DFT-PBEsol predicts that Hf4Ge3Sn (space group Cmm2) (remark: doubtful: it relaxed to a cell whose proportions differ from the given one's by over 8%) has a reflectivity at 589 nm of 54.15 %, a refractive index at 589 nm of 3.922, a k at 589 nm of 3.161, a refractive index at 193 nm of 1.443 and a k at 193 nm of 2.726.
DFT-PBEsol predicts that Ga₂Al₄P₃Sb₃ (space group P4̄m2, no. 115) (ε_biax = -3.6% in the (001) plane, all other strains zero) (remark: doubtful: the gap is so narrow that the bands may be inverted) has an electron effective mass m* of 0.26 mₑ.
vdW-DF-cx predicts that LiAu4 (space group Immm) has a volume per atom of 17 A^3/atom.
r2SCAN+rVV10 predicts that β-tin selenide (space group Cmcm, no. 63) ((001) in-plane biaxial strain of -1.5%) has a volume per atom of 26 A^3/atom. As measured, unstrained SnSe (Fm-3m) has a volume of 27.27 Å³/atom (diffraction).
PET-OMat-S (machine-learned potential) gives NbS (space group P-6m2) (+0.75% uniaxial strain along [1-100]) a volume per atom of 16 A^3/atom. As measured, unstrained NbS (P-6m2) has a volume of 15.55 Å³/atom (diffraction).
DFT-r2SCAN predicts that NbMoO₅ (space group Amm2, no. 38) (under 2 GPa) has a cell length a of 3.785 Å, a lattice parameter b of 3.841 Å, a c lattice constant of 12.87 Å, a calculated density of 4.774 g cm⁻³, an average distance from each atom to its closest neighbor of 1.893 Å and a mean Nb-site bond distance (CN = 6) of 2.022 Å.
DFT-r2SCAN predicts that AuZnAs (space group F-43m) has a cell length a of 6.128 Å, a calculated density of 9.735 g cm⁻³ and an average distance from each atom to its closest neighbor of 2.654 Å.
DFT-PBEsol gives K₄CdZnSn₂ (space group C2/m, no. 12) a formation energy of -0.2 eV/atom.
r2SCAN+D3(BJ) predicts that C₅H₃I₂N (space group Fmm2, no. 42) has a volume per atom of 16 A^3/atom. Experiment gives it a volume of 16.30 Å³/atom (148 K, diffraction).
WC predicts that RhAg₂Cu₃ (space group P3m1, no. 156) has a near-Fermi-level density of states (DOS, window half-width ≈ 0.2 eV) of 0.643 states/eV per atom.
DFT-HSE06 gives Ca5Bi2O2 (space group P4/mmm) a calculated band gap of 1.4 eV.
DFT-HSE06 predicts that HfTi₂Se₆ (space group C2/m, no. 12) has a calculated band gap of 0.5 eV.
PET-OMat-S (machine-learned potential) gives CrFe₅Zn₂ (space group I4/mmm, no. 139) a C44 of 97.45 GPa, a ν_VRH of 0.273, a polycrystalline P-wave velocity of 4.564 km/s, a vt (polycrystal) of 2.552 km/s and an elastic Debye temperature θD of 370.0 K.
r2SCAN+rVV10 predicts that PdNiSn (space group P-62m) has a volume per atom of 15 A^3/atom.
vdW-DF3-opt1 gives Sc₂Rh₄PbAl (space group P4/mmm, no. 123) a calculated band gap of 0.0 eV.
OFR2 gives Ta₄Al₂CN (space group P3̄1m, no. 162) a calculated band gap of 0.0 eV.